{"compound": "Ti2CoAl3", "space_group": "R-3m", "system": "at 2 GPa", "method": "HSE06 hybrid DFT", "lowest optical-branch frequency at the BZ center (negative for an imaginary mode) [cm^-1]": 116.8}
{"compound": "tetragonal IrAgCu₂", "space_group": "P4/mmm, tetragonal", "system": "under 5 GPa pressure", "method": "DFT-LDA", "electronic density of states near the Fermi level (within about 0.2 eV) [states/eV per atom]": 0.860, "Fermi-surface average of v_F [10⁵ m/s]": 3.627}
{"compound": "monoclinic HfMoGe₄", "space_group": "C2/m, monoclinic", "method": "WC", "electronic density of states near the Fermi level (within about 0.2 eV) [states/eV per atom]": 0.316}
{"compound": "Nb2Ni4Al3Ge3", "space_group": "I4/mmm", "system": "at 10 GPa", "method": "r2SCAN meta-GGA", "unit cell dimension a [Å]": 3.967, "c-axis lattice parameter [Å]": 19.39, "D_calc [g/cm³]": 7.829, "mean nearest-neighbour (NN) spacing [Å]": 2.499, "shortest Nb–neighbor distance in the first coordination shell [Å]": 2.790, "longest center-to-vertex distance in the Nb coordination polyhedron [Å]": 2.829}
{"compound": "orthorhombic InAsO₄ (indium orthoarsenate)", "space_group": "Cmmm, orthorhombic", "method": "r2SCAN meta-GGA", "average volume per atom [Å³ per atom]": 11.0}
{"compound": "tetragonal VIr₂Rh", "space_group": "P4/mmm, tetragonal", "system": "(110) biaxial strain, ε = -2%", "method": "GGA-PBEsol", "lowest optical-branch frequency at the BZ center (negative for an imaginary mode) [cm^-1]": 116.7}
{"compound": "hexagonal SnHgSeTe", "space_group": "P6₃mc, hexagonal", "method": "r²SCAN+rVV10", "lowest optical-branch frequency at the BZ center (negative for an imaginary mode) [cm^-1]": 13.06}
{"compound": "monoclinic Rh₃PtGa₂", "space_group": "P2/m, monoclinic", "system": "(001) biaxial strain, ε = +2%", "method": "HISS", "average volume per atom [Å³ per atom]": 14.0}
{"compound": "tetragonal Ca₂PdIn", "space_group": "P4/mmm, tetragonal", "method": "r²SCAN-L", "calculated bandgap [eV]": 0.00}
{"compound": "triclinic Na₂HgCl₃I", "space_group": "P1, triclinic", "system": "in the Ag₂HgCl₃I lattice", "method": "GGA-PBEsol", "lowest optical-branch frequency at the BZ center (negative for an imaginary mode) [cm^-1]": 20.94, "relative permittivity ε_r (electronic contribution, averaged over directions)": 3.225, "polarization-averaged long-wavelength refractive index": 1.796}
{"compound": "rock-salt RbH", "space_group": "Fm-3m", "method": "r2SCAN meta-GGA", "isotropic Poisson ratio (VRH)": 0.211, "polycrystalline P-wave velocity [km/s]": 2.995, "speed of sound (shear waves, polycrystal) [km/s]": 1.813, "Debye temperature derived from elastic moduli [K]": 198.8}
{"compound": "monoclinic BaLaAuTe₃", "space_group": "P2₁/m, monoclinic", "method": "r2SCAN meta-GGA", "remark": "doubtful: this method may have relaxed the cell to another structure than the given one", "ΔH_f [eV/atom]": -1.52}
{"compound": "rhombohedral MgZn₄Se₃Te₂", "space_group": "R3m, rhombohedral", "method": "r2SCAN meta-GGA", "average volume per atom [Å³ per atom]": 25.8}
{"compound": "tetragonal AgFeS₂ (silver iron disulfide)", "space_group": "I4̄, tetragonal", "method": "r2SCAN meta-GGA", "maximum atom-resolved spin moment [Bohr magnetons]": 3.473}
{"compound": "PbLaO2F", "space_group": "P21/m", "method": "GGA-PBEsol", "average distance from the La site to its 4 nearest neighbors [Å]": 2.373}
{"compound": "orthorhombic V₅Si", "space_group": "Cmmm, orthorhombic", "method": "GGA-PBEsol", "lowest optical-branch frequency at the BZ center (negative for an imaginary mode) [cm^-1]": 136.7}
{"compound": "orthorhombic CaLaNi₂Si₄", "space_group": "Amm2, orthorhombic", "system": "(100) biaxial strain, ε = +3%", "method": "r2SCAN meta-GGA", "unit cell dimension a [Å]": 3.936, "unit-cell parameter b [Å]": 4.282, "c-axis lattice parameter [Å]": 17.19, "D_calc [g/cm³]": 4.685, "mean nearest-neighbour (NN) spacing [Å]": 2.533, "shortest Si–neighbor distance in the first coordination shell [Å]": 2.294}
{"compound": "thortveitite-type scandium pyrosilicate", "system": "(001) biaxial strain, ε = -2.4%", "method": "GGA-PBEsol", "average volume per atom [Å³ per atom]": 11.2, "experiment": "unstrained Sc2Si2O7 (C2/m): volume = 11.47 Å³/atom (diffraction)"}
{"compound": "tetragonal LaGaAsF", "space_group": "P4/nmm, tetragonal", "method": "r2SCAN meta-GGA", "D_calc [g/cm³]": 6.080, "mean nearest-neighbour (NN) spacing [Å]": 2.753, "unit cell dimension a [Å]": 3.955, "c-axis lattice parameter [Å]": 10.57, "average distance from the Ga site to its 4 nearest neighbors [Å]": 2.796}
{"compound": "trigonal HgZnS₂", "space_group": "P3m1, trigonal", "method": "PET-OMAD-S (machine-learned potential)", "ΔH_f [eV/atom]": -0.47}
{"compound": "cubic Au₂As", "space_group": "Fm3̄m, cubic", "method": "r2SCAN meta-GGA", "incompressibility [GPa]": 105}
{"compound": "Hf2Zr2S3Se5", "space_group": "P3m1", "system": "+1.5% biaxial strain in the (0001) plane", "method": "HISS", "calculated direct band gap [eV]": 2.240}
{"compound": "tetragonal Cs₂KZrOH₅", "space_group": "I4mm, tetragonal", "system": "-0.5% [100] uniaxial strain", "method": "r2SCAN meta-GGA", "ε_s": 9.8}
{"compound": "tetragonal Li₂RaPbSe₄", "space_group": "I4̄2m, tetragonal", "system": "in the Li₂RaGeSe₄ lattice", "method": "GGA-PBEsol", "calculated bandgap [eV]": 0.56}
{"compound": "rhombohedral In₅Ga₂P₅As₂", "space_group": "R3m, rhombohedral", "system": "(0001) biaxial strain, ε = +1.5%", "method": "RS-DDH", "calculated direct band gap [eV]": 0.644}
{"compound": "orthorhombic Ca₂SnSe₂S₂", "space_group": "Pbam, orthorhombic", "method": "GGA-PBEsol", "ΔH_f [eV/atom]": -1.39}
{"compound": "tetragonal Li₂CuPS₄", "space_group": "I4̄, tetragonal", "method": "r2SCAN meta-GGA", "average volume per atom [Å³ per atom]": 18.6}
{"compound": "tetragonal AlSF", "space_group": "P4/nmm, tetragonal", "method": "r2SCAN meta-GGA", "D_calc [g/cm³]": 3.129, "mean nearest-neighbour (NN) spacing [Å]": 2.260, "unit cell dimension a [Å]": 3.209, "c-axis lattice parameter [Å]": 8.042, "average distance from the Al site to its 4 nearest neighbors [Å]": 2.146}
{"compound": "tetragonal Fr₂PIBr₄", "space_group": "I4mm, tetragonal", "method": "HSE06 hybrid DFT", "average volume per atom [Å³ per atom]": 43.7}
{"compound": "tetragonal diplatinum silicide", "system": "(100) biaxial strain, ε = +2.4%", "method": "WC", "calculated bandgap [eV]": 0.00}
{"compound": "hexagonal Hf₄AuZnN₂", "space_group": "P6̄m2, hexagonal", "method": "GGA-PBEsol", "ΔH_f [eV/atom]": -1.10}
{"compound": "cubic BaSiF₆ (barium fluosilicate)", "space_group": "Fm3̄m, cubic", "method": "GGA-PBEsol", "remark": "without LO-TO splitting", "highest optical phonon frequency at Γ [cm^-1]": 688}